## NaAgIn2S4 [I-4]
r2SCAN+rVV10 results
calculated minimum vertical band gap: 1.545 eV

## ordered Cs0.5K0.5CdAs0.75P0.25 [Cm]
r2SCAN+D3(BJ)-ATM results
electron effective mass: 0.04 mₑ

## Ge4AsP3 [I4mm]
GGA-PBEsol results
lowest optical phonon frequency at Γ (imaginary shown as negative): 70.74 cm-1

## Ni2HfAs2 [P-3m1]
r2SCAN-L results
formation energy per atom: -0.6 eV per atom

## ordered MgSe0.25Te0.75 [R3m], -0.8% biaxial strain parallel to (0001)
MACE-MPA-0 (machine-learned potential) results
E(ε) − E(0): 0.942 meV per atom
avg. in-plane stress (+ = tension): -0.591 GPa

## GeS2 [Fdd2], ε_[010] = +0.8%, uniaxial
HSE results
mean atomic volume: 29 Å³/atom
measured: unstrained GeS2 (Fdd2): volume = 24.82 Å³/atom (diffraction)

## KAuS [Cmcm]
r²SCAN results
calculated bandgap: 2.5 eV

## KMg4Sb3 [R-3m], +2% biaxial strain parallel to (0001)
DD-r2SCANH results
calculated bandgap: 1.5 eV

## BaY2O4 [Cmcm]
r²SCAN results
electron effective mass: 0.61 mₑ

## ZrVC2 [P6_3/mmc]
GGA-PBEsol results
resistivity ρ at 300 K: 15 μΩ-cm

## Mg3RhGa2 [Immm]
GGA-PBEsol results
formation energy per atom: -0.3 eV per atom

## rock-salt CaO [Fm-3m], -2% biaxial strain in the (110) plane
rigid-ion Morse (force field) results
remark: without LO-TO splitting
maximum zone-center phonon frequency (no LO-TO splitting): 460 cm-1
measured: unstrained CaO (Fm-3m): highest zone-centre phonon = 311 cm⁻¹

## Sc2FeRuIn2 [Amm2], +3.6% uniaxial strain along [100]
GGA-PBEsol results
remark: without LO-TO splitting
maximum zone-center phonon frequency (no LO-TO splitting): 280 cm-1

## ordered Sn0.5Ge0.5As [I-42d]
PET-OMat-S (machine-learned potential) results
remark: doubtful: it relaxed to a cell whose proportions differ from the given one's by over 8%
formation energy per atom: 0.1 eV per atom

## Hf2Nb2Cu [I4/mmm]
GGA-PBEsol results
calculated bandgap: 0.0 eV

## Al2BiSbO8 [Immm]
GGA-PBEsol results
mean atomic volume: 11 Å³/atom

## FrScO2 [P6_3/mmc]
HSE03+SOC results
calculated minimum vertical band gap: 3.996 eV

## AlNbO4 [F-43m]
SevenNet-0+D3(BJ) (machine-learned potential) results
Hill-averaged shear modulus GH: 17.03 GPa
modulus of elasticity (Hill average): 48.04 GPa
single-crystal elastic constant C11: 103.6 GPa
single-crystal elastic constant C12: 82.05 GPa
single-crystal elastic constant C44: 23.13 GPa
Poisson's ratio νH in the Hill approximation: 0.410

## TiSSe [P-3m1]
r2SCAN+D3(BJ) results
formation energy per atom: -1.4 eV per atom

## K3TaSeTe3 [R3m]
GGA-PBEsol results
calculated bandgap: 1.3 eV

## Cs2PdH3Cl [Amm2]
LC-ωPBE results
lowest optical phonon frequency at Γ (imaginary shown as negative): 48.20 cm-1

## YZr2Al6 [P6/mmm]
MS-B86bl results
calculated bandgap: 0.0 eV

## MgHfPtZn [F-43m]
HSE12s results
DOS within ~0.2 eV of EF: 0.377 states/eV per atom
average band velocity magnitude at EF: 5.127 10⁵ m/s
Hill-averaged shear modulus GH: 51.89 GPa
modulus of elasticity (Hill average): 137.2 GPa
single-crystal elastic constant C11: 164.9 GPa
single-crystal elastic constant C12: 110.9 GPa

## Sr4N2HI [R-3m]
PET-OMat-S (machine-learned potential) results
incompressibility: 37 GPa

## K2NaAgF6 [Fm-3m]
r²SCAN results
remark: doubtful: a missing or small moment may come from starting with too little spin, or none
DOS within ~0.2 eV of EF: 0.908 states/eV per atom

## RuPtGa2 [P4/mmm]
r²SCAN results
DOS within ~0.2 eV of EF: 0.260 states/eV per atom

## ordered Pt4NiZn0.5Hg0.5 [I4/mmm]
GGA-PBEsol results
net magnetization: 0.2 μB per atom

## ordered Cd0.2Zn0.8S0.2Te0.8 [Imm2]
MACE-MPA-0 (machine-learned potential) results
mean atomic volume: 29 Å³/atom

## KCaP [P4/nmm]
GGA-PBEsol results
single-crystal elastic constant C13: 19.54 GPa
single-crystal elastic constant C33: 42.99 GPa
single-crystal elastic constant C44: 6.26 GPa
Poisson's ratio νH in the Hill approximation: 0.304
longitudinal wave speed cL in a polycrystal: 4.560 km s⁻¹
aggregate shear-wave velocity VS: 2.421 km s⁻¹

## Nb2CoPd3 [C2]
r²SCAN results
calculated bandgap: 0.0 eV

## ordered BeSn0.5Si0.5P2 [I-4], +2% biaxial strain parallel to (001)
GGA-PBEsol results
remark: doubtful
static relative permittivity: 12

## Ga2S5 [C2/m]
r2SCAN+D3(BJ) results
highest Gamma-point phonon wavenumber of the calculated cell: 420.7 cm-1